crystal	space group	system	experiment	theory	remark	result
CaLiLuIn	No. 216	-	-	optB86b-vdW	-	K0 42 GPa
Sr2BeP2	No. 36	-	-	HSE12s	-	average volume per atom 24.6 Å^3/atom
HfNbCN	No. 123	-	-	DFT (PBEsol)	-	θD from the mean sound velocity 617.0 K
HfTiO6	No. 6	-	-	r²SCAN+D3(BJ)	doubtful	me* 3.29 mₑ
HfTiB4	No. 191	1 + 1 superlattice	-	hybrid DFT (HSE06)	-	average volume per atom 9.1 Å^3/atom
Mg5SSe4	No. 71	+1.2% uniaxial strain along [010]	-	hybrid DFT (HSE06)	-	calculated energy band gap 2.67 eV
BaIn2P2	No. 166	-	-	DFT (r2SCAN)	-	hole eff. mass (directional harmonic avg.) 0.116 mₑ; Hill-averaged shear modulus GH 34.30 GPa; aggregate Young's modulus Y (VRH) 84.68 GPa; c11 103.0 GPa; c12 23.73 GPa
Ta2NbC3	P4/nmm	-	-	DFT (PBEsol)	-	ρph(300 K) in the ab plane 14.17 μΩ·cm; c-axis resistivity due to electron-phonon scattering at room temperature 33.02 μΩ·cm; EPC constant λ 0.634; mean free path of electrons at room temperature 5.539 nm
SnGe9Si2	No. 156	-	-	PET-MAD-S 1.6 (machine-learned potential)	-	Hill-averaged shear modulus GH 38.06 GPa; aggregate Young's modulus Y (VRH) 95.01 GPa; c11 116.1 GPa; c12 40.84 GPa; c13 27.21 GPa; c33 143.8 GPa
Al8Ge	No. 139	-	-	PET-MAD-S 1.6 (machine-learned potential)	-	K0 81 GPa
Pd4AuSn	No. 5	-	-	DFT (r2SCAN)	-	average volume per atom 16.1 Å^3/atom
CuInSiTe4	No. 82	-	-	DFT-LDA	-	calculated Eg^dir 1.013 eV
SnPbCd2SeTe3	No. 6	-	-	DFT (r2SCAN)	-	calculated energy band gap 0.93 eV
TiMoAu	No. 129	on the lattice of TiNbAu	-	DFT (PBEsol)	-	calculated energy band gap 0.00 eV
rock-salt MgSe	Fm-3m	-2.25% uniaxial strain along [111]	unstrained MgSe (zinc blende, F-43m): band gap 4.05 eV (300 K)	SCAN+rVV10	-	calculated Eg^dir 3.345 eV
titanium(III) chloride	No. 148	at 3 GPa	-	r²SCAN+D3(BJ)	-	DOS within ~0.2 eV of EF 0.672 states/eV per atom; near-EF spin polarization 100 %; maximum spin magnetic moment on a single atom 0.826 μ_B
ZnPbP2	No. 122	-	-	DFT (PBEsol)	-	Hill-averaged shear modulus GH 33.93 GPa; aggregate Young's modulus Y (VRH) 86.59 GPa; c11 92.92 GPa; c12 50.17 GPa; c13 49.36 GPa; c33 96.12 GPa
LaAgCdAs2	No. 156	-	-	DFT (r2SCAN)	-	average volume per atom 24.3 Å^3/atom
FrRbK2OBr2	No. 107	-	-	DFT (r2SCAN)	-	average volume per atom 35.4 Å^3/atom
Mg3PI3	Pm	-	-	DFT (PBEsol)	-	calculated Eg^dir 2.305 eV
ZnPd2Cu	No. 225	+0.8% biaxial strain in the (110) plane	-	DFT (PBEsol)	-	lowest q = 0 optical phonon frequency ν_opt (minus sign if imaginary) 155.7 cm-1
A15 V3Pt	No. 223	-0.75% uniaxial strain along [110]	unstrained V3Pt (Pm-3n): volume 13.89 Å³/atom (diffraction)	CHGNet 0.3.0 (machine-learned potential)	-	average volume per atom 14.0 Å^3/atom
Ga3Al2PAs4	No. 160	-	-	mTASK	-	calculated energy band gap 2.16 eV
Pd2AgGa	No. 123	-	-	r²SCAN+SOC	-	DOS within ~0.4 eV of EF 0.284 states/eV per atom
Ag2AlBS4	No. 82	-	-	MVS	-	hole eff. mass (directional harmonic avg.) 0.944 mₑ
Ba3Al2Zn	No. 123	-	-	r²SCAN+D4	-	average volume per atom 34.9 Å^3/atom
Cs2TlVSe4	No. 121	-2.25% uniaxial strain along [110], other dimensions held	-	hybrid DFT (HSE06)	-	calculated Eg^dir 2.575 eV
Ca3SeSiC2	No. 65	-	-	HISS	-	average volume per atom 25.2 Å^3/atom
Ba2SnGeO6	No. 4	-	-	DFT (PBEsol)	-	hole eff. mass (directional harmonic avg.) 3.903 mₑ; Hill-averaged shear modulus GH 28.16 GPa; aggregate Young's modulus Y (VRH) 72.89 GPa; frequency of the highest optical mode at Γ in the computed cell 771.4 cm-1; ΔH_mix relative to BaGeO3 (P212121) and BaSnO3 (P212121) 11.53 meV atom⁻¹; ν (Hill average) 0.294
Lu2C3N6	No. 155	+1.5% biaxial strain in the (10-10) plane	unstrained Lu2C3N6 (R32): volume 15.16 Å³/atom (293 K, diffraction)	PET-MAD-S 1.6 (machine-learned potential)	-	average volume per atom 15.3 Å^3/atom
CoPtNi4	No. 10	-	-	r²SCAN+rVV10	-	average volume per atom 11.4 Å^3/atom
Y4FeRuNi2	No. 139	-2.25% biaxial strain in the (110) plane	-	DFT (r2SCAN)	-	DOS within ~0.2 eV of EF 0.382 states/eV per atom; total energy per atom referenced to zero strain 12.61 meV atom⁻¹; average in-plane stress (σxx + σyy)/2 (tensile > 0) -4.869 GPa